Computed values

| crystal | symmetry | case | observed | method | remark | volume [Å^3/atom] |
|---|---|---|---|---|---|---|
| Mg₂Y₃Sn | P3̄m1 | - | - | DFT-r2SCAN | - | 26.7 |
| hcp Cu | P63/mmc | - | Cu (Fm-3m): volume 11.81 Å³/atom (diffraction) | GFN1-xTB (tight binding) | - | 14.0 |
| Zr₄S₂Se₅Te | P3m1 | -0.5% biaxial strain in the (0001) plane | - | r²SCAN+D3(BJ) | - | 25.2 |
| Ba₃S | Cmme | - | - | MACE-MPA-0 (machine-learned potential) | - | 44.4 |
| FeCo₈ | I4/mmm | - | - | MEAM (force field) | - | 11.2 |
| GaAlAs₂ | R3m | - | - | revTPSS | - | 22.9 |
| TeAsCl | C2/m | - | - | rev-vdW-DF2 | - | 26.7 |
| HfZrSe₁₀ | Amm2 | -3.6% biaxial strain in the (001) plane | - | optPBE-vdW | - | 25.9 |
| SrAu4Sb2 | R-3m | - | - | DFT-PBEsol | - | 22.6 |
| Ca₃OTe₂ | P3̄m1 | - | - | DFT-PBEsol | - | 24.4 |
| Cu₂MnSiS₃Se | Cm | at 2.5 GPa | - | optPBE-vdW | - | 19.1 |
| Se₂Cl | C2/m | - | - | rev-vdW-DF2 | - | 25.6 |
| YAl₃O₆ | R3̄ | - | - | DFT-r2SCAN | - | 10.5 |
| Sn₃Ge | I4̄2d | - | - | AM05 | - | 25.3 |
| MnGa₄ | Im3̄m | - | - | DFT-r2SCAN | not the ground state | 17.1 |
| TiAlCu₃ | R3̄m | R-3m order with 57% unlike pairs | - | EAM (force field) | - | 14.1 |
| ZnTiO3 | Pnma | - | - | DFT-r2SCAN | - | 9.9 |
| inverse Heusler Fe₂CoGe | - | - | - | SevenNet-0 (machine-learned potential) | - | 11.8 |
| Zr₅Ni₄Al | P4/m | -0.8% uniaxial strain along [110] | - | DFT-r2SCAN | - | 16.9 |
| Fe₂AlB₂ MAB phase | - | +1.6% biaxial strain in the (001) plane | unstrained Fe2AlB2 (Cmmm): volume 9.28 Å³/atom (diffraction) | CHGNet 0.3.0 (machine-learned potential) | - | 9.3 |
| CTe2 | P42/mnm | - | - | rev-vdW-DF2 | - | 35.0 |
| Mg₂BiSbN₄ | Pmn2₁ | - | - | DFT-HSE06 | - | 14.9 |
| Ni₂CuIn₄ | R3̄m | - | - | DFT-HSE06 | - | 19.0 |
| LaHO₂ | P2₁/m | - | - | DFT-PBEsol | - | 13.1 |
| SrMgO₄ | C2 | +1.5% biaxial strain in the (100) plane | - | DFT-r2SCAN | - | 12.5 |
| CuCoSn₄ | I422 | - | - | optB86b-vdW | - | 19.4 |
| carbon dioxide | Pbcn | - | CO2 (Pa-3): volume 14.82 Å³/atom (150 K, diffraction) | MACE-MPA-0+D3(BJ) (machine-learned potential) | - | 17.5 |
| Cd₄HgSe₅ | I4/mmm | - | - | DFT-PBEsol | - | 22.5 |
| chromium(II) sulfide | P6₃/mmc | - | volume 14.81 Å³/atom (diffraction) | DFT-PBEsol | - | 13.3 |
| Sc3GeN2 | P63/mmc | at 1.5 GPa | - | DFT-r2SCAN | - | 13.9 |
| Cs2SnF6 | Fm-3m | - | - | DFT-PBEsol | - | 21.3 |
| AgSnBi₂Te₄ | P2/m | at 8 GPa | - | DFT-PBEsol | - | 26.4 |